Calculated properties

HSE06 hybrid DFT run on ordered LaIr₂Sn₁.₅Ge₀.₅ (P4̄m2), neutral missing Ir atom (site 3 of 3), supercell of 30 atoms finished: density of states within about 0.4 eV of the Fermi energy = 0.415 states/eV per atom
r2SCAN meta-GGA run on CdSn₄Te₅ (I4/m), (100) slab, slab thickness = 19.7 Å finished: density of states within about 0.2 eV of the Fermi energy = 0.082 states/eV per atom
PET-OMat-S (machine-learned potential) run on Ti₂RuNiGe₂ (Pmn2₁), (110) slab, slab thickness = 9.7 Å finished: surface energy per unit area = 1.76 J/m2
DFT-LDA run on Hf2Ti5N7 (R-3m), Pb substituting for Ti (site 3 of 3), 20% Pb finished: density of states within about 0.4 eV of the Fermi energy = 0.300 states/eV per atom
r2SCAN meta-GGA run on MoSSe, Sb on the Se site in a sheet, sublattice concentration 1/12 (remark: doubtful) finished: ionisation energy = 5.64 eV
r2SCAN+D3(BJ)-ATM run on VRh₂Ga (I4/mmm) finished: mean atomic volume = 13.5 Å3/atom
HSE06 hybrid DFT run on B2 iron monoaluminide finished: density of states within about 0.4 eV of the Fermi energy = 0.761 states/eV per atom, near-EF spin polarization = -83.73 %, largest local magnetic moment (spin contribution) = 1.000 μB; vs experiment: ordered moment = 0 μB (for Fe)
r2SCAN+rVV10 run on Mn₂SnS₄ (Cmmm), P on the S site (5-fold site), sublattice concentration 1/16 (remark: doubtful) finished: total magnetic moment per cell = 0.062 μB, largest local magnetic moment (spin contribution) = 4.402 μB